Computed values

## rhodium(III) oxide hydroxide in P2₁2₁2₁, no spin
r2SCAN+rVV10 results
formation energy: -1.06 eV per atom

## magnesium dibromide in P3̄m1
DFT-PBE results
calculated band gap: 4.47 eV

## RbMnI₃ in Imma
DFT-r2SCAN results
magnetic moment: 0.00 μB per atom

## lead aluminate in Ama2
DFT-PBE results
volume: 14.6 Å³ per atom
experiment: volume 14.14 Å³/atom (diffraction)

## Rb₃La₂Sb₃ in Pmmn
r2SCAN+rVV10 results
volume: 44.4 Å³ per atom

## NdCu₂Zn₂Ga₄ in P4/mmm
DFT-r2SCAN results
formation energy: -0.28 eV per atom

## Rb₂Pb₂O₃ in I2₁3
r2SCAN+rVV10 results
density: 6.48 g/cm³
energy above competing phases: -57 meV/atom
cohesive energy: 3.77 eV/atom

## CoBO₃ in P2₁/c
DFT-r2SCAN results
bulk modulus: 269 GPa

## Ba₂Al₅ in Cmcm
DFT-r2SCAN results
volume: 28.5 Å³ per atom

## LaNiIn4 in Cmcm
DFT-r2SCAN results
magnetic moment: 0.00 μB per atom

## promethium sesquioxide in R3̄c
DFT-r2SCAN results
density: 6.93 g/cm³
experiment: Pm2O3 (phase not stated): density 7.6 g/cm³

## nickel diantimonide in I4/mcm
DFT-r2SCAN results
density: 8.35 g/cm³
cohesive energy: 3.09 eV/atom
states at Fermi level: 0.57 per eV per atom
experiment: NiSb2 (marcasite, Pnnm): density 8.01 g/cm³ (from X-ray cell)

## CsNiWBr₆ in F4̄3m
DFT-HSE06 results
calculated least direct gap: 0.68 eV

## YPtGe in P-62m
DFT-r2SCAN results
magnetic moment: 0.00 μB per atom

## Ho₂CdS₄ in Fd3̄m
r2SCAN+rVV10 results
formation energy: -1.96 eV per atom

## LiPtF₆ in R3̄
DFT-r2SCAN results
volume: 12.0 Å³ per atom